Calculated properties

stannite-type CZTSe, pressure: 8 GPa; MACE-MPA-0 (machine-learned potential); V/N: 21.5 Å³ per atom [observed: Cu2ZnSnSe4 (I-42m) at ambient pressure: volume 22.93 Å³/atom (diffraction)]
Ho (holmium) (P6₃/mmc, no. 194); CHGNet 0.3.0 (machine-learned potential); V/N: 31.0 Å³ per atom [observed: volume 31.12 Å³/atom (diffraction)]
AlS₄ScZn (R3m, no. 160), pressure: 4 GPa; MACE-MPA-0+D3(BJ) (machine-learned potential); V/N: 19.1 Å³ per atom
In2NAs (R3m), +0.8% biaxial strain in the (0001) plane; MACE-MPA-0 (machine-learned potential); V/N: 22.6 Å³ per atom